When InAl₅PAs₅ in #6 is calculated with r²SCAN, the atomic volume is 23.3 Å³/atom.
When rock-salt ScAs in Fm-3m is calculated with r²SCAN, the atomic volume is 20.6 Å³/atom. Measurements on ScAs (Fm-3m) find a volume of 20.39 Å³/atom (diffraction).